First-principles data

[r2SCAN+D3(BJ)-ATM] rock-salt FK, uniaxially strained by +1% along [001] (remark: without LO-TO splitting): highest phonon wavenumber at q = 0 (without LO–TO splitting) = 203 cm^-1; vs experiment: unstrained FK (Fm-3m): highest zone-centre phonon 185.8 cm⁻¹
[rVV10] monoclinic NiPS₃ (C2/m), (001) biaxial strain, ε = +0.75% (remark: without LO-TO splitting): highest phonon wavenumber at q = 0 (without LO–TO splitting) = 522 cm^-1; vs experiment: unstrained NiPS3 (monoclinic layered, C2/m): highest zone-centre phonon 588.4 cm⁻¹ (single crystal, 300 K, Raman)
[DFT (PBE)] trigonal Cd₂MgSSe₂ (P3̄m1) (remark: without LO-TO splitting): highest phonon wavenumber at q = 0 (without LO–TO splitting) = 274 cm^-1
[MACE-MPA-0 (machine-learned potential)] tetragonal C₂TaV (P4/mmm) (remark: without LO-TO splitting): highest phonon wavenumber at q = 0 (without LO–TO splitting) = 570 cm^-1
[PET-OMAD-S (machine-learned potential)] rhombohedral Se₃Y₄ (R3̄m) (remark: without LO-TO splitting): highest phonon wavenumber at q = 0 (without LO–TO splitting) = 219 cm^-1
[MACE-MPA-0 (machine-learned potential)] hexagonal Ag₂GaInO₄ (P6̄m2) (remark: without LO-TO splitting): highest phonon wavenumber at q = 0 (without LO–TO splitting) = 595 cm^-1
[PET-OMAD-S (machine-learned potential)] monoclinic AuInS₃ (C2/c) (remark: without LO-TO splitting): highest phonon wavenumber at q = 0 (without LO–TO splitting) = 339 cm^-1
[PET-OMat-S (machine-learned potential)] tetragonal Pb₃S₂Se (I4/mmm), (001) biaxial strain, ε = +1% (remark: without LO-TO splitting): highest phonon wavenumber at q = 0 (without LO–TO splitting) = 180 cm^-1
[r2SCAN meta-GGA] SSeW, free-standing 2D crystal, under an in-plane biaxial strain of -1.2% (remark: without LO-TO splitting): highest phonon wavenumber at q = 0 (without LO–TO splitting) = 424 cm^-1
[PET-OMat-S (machine-learned potential)] monoclinic HfO₈V₂W (P2) (remark: without LO-TO splitting): highest phonon wavenumber at q = 0 (without LO–TO splitting) = 854 cm^-1
[EAM (force field)] orthorhombic Al₂CoCu₂ (Imm2) (remark: doubtful: it relaxed to a cell whose proportions differ from the given one's by over 8%; without LO-TO splitting): highest phonon wavenumber at q = 0 (without LO–TO splitting) = 290 cm^-1
[DFT (PBE)] monoclinic S₆Si₂Sn (C2) (remark: without LO-TO splitting): highest phonon wavenumber at q = 0 (without LO–TO splitting) = 522 cm^-1